Simulation summary

Within DD-PBE0, CdZnLi2Rb2Se4 in C222, no. 21 (lattice fixed to that of Rb2Li2MgZnSe4) is found to have a calculated bandgap of 3.2 eV.
Ca2Ni3 in P-3m1 was studied in OFR2, where its calculated bandgap equals 0.0 eV.
Within hybrid DFT (HSE06), Al6Fe3Ti2Hf in Imm2, no. 44 (lattice fixed to that of HfTi2Ru3Al6) is found to have a calculated bandgap of 0.7 eV.
Within hybrid DFT (HSE06), Al2GaYN4 in Pmm2, no. 25 (lattice fixed to that of ScGaAl2N4) is found to have a calculated bandgap of 2.9 eV.
Within r2SCAN0+SOC, GeTiN2O in I4mm, no. 107 is found to have a calculated bandgap of 2.7 eV.
rutile OsO2 (shear strain of +5.4% between the [110] and [001] directions) was studied in HISS, where its calculated bandgap equals 0.0 eV.
AgYS2 in P2/m, no. 10 was studied in hybrid DFT (HSE06), where its calculated bandgap equals 3.0 eV.
Hg2CdSTe2 in P3m1, no. 156 was studied in r2SCAN0, where its calculated bandgap equals 1.0 eV.
Within hybrid DFT (HSE06), MnBaSO in P21/m, no. 11 (under biaxial strain of +1% in the (010) plane) is found to have a calculated bandgap of 3.2 eV.
Within hybrid DFT (HSE06), NbTlNa2O4 in I-42m, no. 121 is found to have a calculated bandgap of 4.6 eV.
Mg2SeTe in I-42d was studied in LDA+U, where its calculated bandgap equals 2.1 eV.
In the lab, W2C (hexagonal) shows a band gap of 0 eV (a metal, no gap). W2C in R-3m, no. 166 was studied in r2SCAN+rVV10, where its calculated bandgap equals 0.0 eV.
Within DFT-LDA, MgCdSSe in P3m1, no. 156 is found to have a calculated bandgap of 1.5 eV.
When ZrSi2 (Cmcm) is measured, the band gap is 0 eV (metallic, no gap). ZrSi2 in P6422, no. 181 was studied in HISS+SOC, where its calculated bandgap equals 0.0 eV.
In2Ga2AlAs5 in I-4m2 was studied in DFT (PBEsol), where its calculated bandgap equals 0.2 eV.
Within PBE0, Ga2CaO4 in Fd-3m, no. 227 is found to have a calculated bandgap of 5.2 eV.
In experiments on unstrained In2O3 (Ia-3), the band gap is 2.62 eV (single crystal, indirect forbidden, optical absorption). Within evGW0@PBEsol, bixbyite In2O3 in Ia-3, no. 206 (under biaxial strain of +1.2% in the (001) plane) is found to have a calculated bandgap of 1.7 eV.
Within HISS, HfZnN2 in P3m1, no. 156 is found to have a calculated bandgap of 3.9 eV.
Measurements on AlCuTe2 (I-42d) find a band gap of 2.06 eV. AlCuTe2 in I-42d, no. 122 was studied in DFT (r2SCAN), where its calculated bandgap equals 1.7 eV.
Al2In2PSb3 in R3m, no. 160 (under biaxial strain of -2% in the (0001) plane) was studied in hybrid DFT (HSE06), where its calculated bandgap equals 0.0 eV.
SnGe13 in I-4m2, no. 119 was studied in DFT (PBEsol), where its calculated bandgap equals 0.0 eV.
Within HISS, InAl3N3P in Amm2 (on the lattice of GaAl3N3P) is found to have a calculated bandgap of 0.0 eV.
Within HSE12s, Sn3Si6C in Imm2, no. 44 (under biaxial strain of +2% in the (001) plane) is found to have a calculated bandgap of 0.0 eV.
Experimentally, unstrained VScO4 (I41/amd) has an optical gap of 3.49 eV (77 K, lowest band of the luminescence excitation spectrum). scheelite-type VScO4 (under biaxial strain of +1.5% in the (001) plane) was studied in GW (G₀W₀@r2SCAN), where its calculated bandgap equals 4.0 eV.